Calculated properties

monoclinic Sn1 Te8 Ti1 Zr2 (P2/m, #10) by WC -> cell volume per atom 30 A^3/atom
tetragonal Al1 Ga1 P2 (P4̄m2, #115), external pressure of 1.5 GPa by DFT-r2SCAN -> cell volume per atom 20 A^3/atom
hexagonal Ag2 In1 (P6₃/mmc, #194) by PET-OMat-S (machine-learned potential) -> cell volume per atom 20 A^3/atom
orthorhombic Ni3 Ru7 (Amm2, #38), (100) plane strained biaxially by +0.8% by DFT-r2SCAN -> cell volume per atom 13 A^3/atom
O3-lithium cobalt dioxide, (0001) plane strained biaxially by +1% by MACE-MPA-0 (machine-learned potential) -> cell volume per atom 9 A^3/atom; vs observed: unstrained LiCoO2 (R-3m): volume = 8.06 Å³/atom (diffraction)
cubic Rh2 Sb1 (Fm3̄m, #225) by DFT-PBEsol -> cell volume per atom 18 A^3/atom; vs observed: Rh2 Sb1 (Pnma): volume = 15.89 Å³/atom (diffraction)
trigonal Cd1 S5 Zn4 (P3m1, #156), (0001) plane strained biaxially by -1% by Stillinger-Weber (force field) -> cell volume per atom 21 A^3/atom
WC-type MoN (P-6m2), +1.6% biaxial strain in the (0001) plane by PET-MAD-S 1.6 (machine-learned potential) -> cell volume per atom 10 A^3/atom; vs observed: unstrained MoN (P63mc): volume = 10.01 Å³/atom (diffraction)
rock-salt ZnO (Fm-3m), +3% biaxial strain in the (001) plane by PET-OMAD-S (machine-learned potential) -> cell volume per atom 10 A^3/atom; vs observed: unstrained ZnO (P63mc): volume = 11.90 Å³/atom (293 K, diffraction)
triclinic Al1 Ge1 In1 O7 Si1 (P1, #1) by DFT-PBE -> cell volume per atom 11 A^3/atom
rhombohedral iron tribromide (R3̄, #148) by r²SCAN+rVV10 -> cell volume per atom 27 A^3/atom
orthorhombic Au1 Ni1 Sn8 (C222, #21), (001) plane strained biaxially by +1% by DFT (LDA) -> cell volume per atom 23 A^3/atom
zinc-blende SiGe by PW91 -> cell volume per atom 22 A^3/atom
C54 RuAl₂, uniaxial [100] strain of -2% by DFT-PBEsol -> cell volume per atom 14 A^3/atom
CdI2-type MgI2 (P-3m1), +2.4% biaxial strain in the (0001) plane by PBE+D3(BJ) -> cell volume per atom 35 A^3/atom; vs observed: unstrained MgI2 (P-3m1): volume = 34.18 Å³/atom (150 K, diffraction)
tetragonal Nb1 O5 W1 (I4mm, #107), external pressure of 4 GPa by DFT-r2SCAN -> cell volume per atom 18 A^3/atom
tetragonal Mg1 S5 Zn4 (I4̄m2, #119) by DFT (LDA) -> cell volume per atom 19 A^3/atom
hexagonal Ba3 Lu1 O9 V2 (P6₃/mmc, #194) by PBE+U -> cell volume per atom 14 A^3/atom
tetragonal Se4 Ti1 Zr1 (P4̄m2, #115) by DFT-PBEsol -> cell volume per atom 22 A^3/atom; vs observed: Se4 Ti1 Zr1 (P2/m): volume = 23.13 Å³/atom (diffraction)
orthorhombic Hf1 P4 W2 Zr1 (Pmm2, #25), (010) plane strained biaxially by -2.25% by DFT-PBE -> cell volume per atom 16 A^3/atom
MnI2 (C2/m), +1.6% uniaxial strain along [010] by rev-vdW-DF2 -> cell volume per atom 33 A^3/atom
monoclinic Ir1 Pd1 Pt2 Si4 (Pm, #6), (001) plane strained biaxially by +1% by SevenNet-0 (machine-learned potential) -> cell volume per atom 15 A^3/atom
trigonal dititanium carbide (R3̄m, #166), (101̄0) plane strained biaxially by -1% by GFN1-xTB (tight binding) -> cell volume per atom 13 A^3/atom
orthorhombic Bi1 Nb1 O6 Pb2 (Amm2, #38) by r²SCAN+rVV10 -> cell volume per atom 17 A^3/atom
SbNbC2 (P63mc), at 1 GPa by PBE+D3(BJ) -> cell volume per atom 18 A^3/atom
monoclinic Pb1 Si5 Sn2 (Pm, #6), (001) plane strained biaxially by +1.2% by DFT-PBE -> cell volume per atom 27 A^3/atom
monoclinic Ge1 Mg2 N4 Sn1 (Pc, #7), (001) plane strained biaxially by -1% by DFT-PBE -> cell volume per atom 13 A^3/atom
monoclinic Si1 Sn1 (Cm, #8) by GFN1-xTB (tight binding) -> cell volume per atom 27 A^3/atom
hexagonal Mo1 Se4 W1 (P6̄m2, #187) by PBE+D3(BJ) -> cell volume per atom 20 A^3/atom
cubic Li1 Nb1 (Pm3̄m, #221) by DFT-PBE -> cell volume per atom 15 A^3/atom
rhombohedral scandium (R3̄m, #166), (0001) plane strained biaxially by +2% by DFT-PBEsol -> cell volume per atom 24 A^3/atom; vs observed: unstrained Sc (P63/mmc): volume = 24.97 Å³/atom (diffraction)
InAsO4 (P3121), +0.8% biaxial strain in the (0001) plane by CHGNet 0.3.0+D3(BJ) (machine-learned potential) -> cell volume per atom 14 A^3/atom